First-principles data

formula, space group, theory, result, expt.
hafnia, P-3m1, r2SCAN, mean atomic volume 15 Å3/atom, HfO2 (P21/c): volume 11.53 Å³/atom (diffraction)
VS3, Ama2, r2SCAN, formation energy from the elements -0.7 eV per atom, -
CuAu-ordered copper indium sulfide, -, "r2SCAN, at 300 K with vibrations", equilibrium volume at 300 K (r2SCAN + phonons) 21.44 Å3/atom, CuInS2 (I-42d): volume 21.04 Å³/atom (diffraction)
YAlBr6, R3, r2SCAN+rVV10, energy per unit area required to peel a layer from the bulk 11.2 meV/Å², -
ordered W0.5Mo0.5O3, R3, r2SCAN+rVV10, ρ 6.07 g/cm3; decomposition energy ΔE_d (compound minus competing phases) 20 meV per atom; energy of cohesion 6.13 eV per atom, -
SbSeBr, Pnma, "derived from a calculation of effective masses (r2SCAN on HSE06+D3's structure, without spin-orbit coupling)", r2SCAN limited electron DOS effective mass 0.97 m0, -
ordered LiI0.5Br0.5, P4/nmm, "r2SCAN, of the electrons alone", optical anisotropy Δn 0.020; refractive index (RI) 1.876, -
Sr2MgAl3, P63/mmc, "r2SCAN, from the optical spectrum", Drude plasma energy ħω_p 4.28 eV, -
Mo2In9S4, P-3m1, r2SCAN+rVV10, mean atomic volume 23 Å3/atom, -
LiBiPd2O4, P4/nmm, HSE06, computed electronic band gap 1.7 eV, -
CaPd4In3, Im-3m, PBE, formation energy from the elements -0.6 eV per atom, -
KGe2N3, Cmc2_1, HSE06, computed minimum direct energy gap 3.29 eV; ρ 4.82 g/cm3, -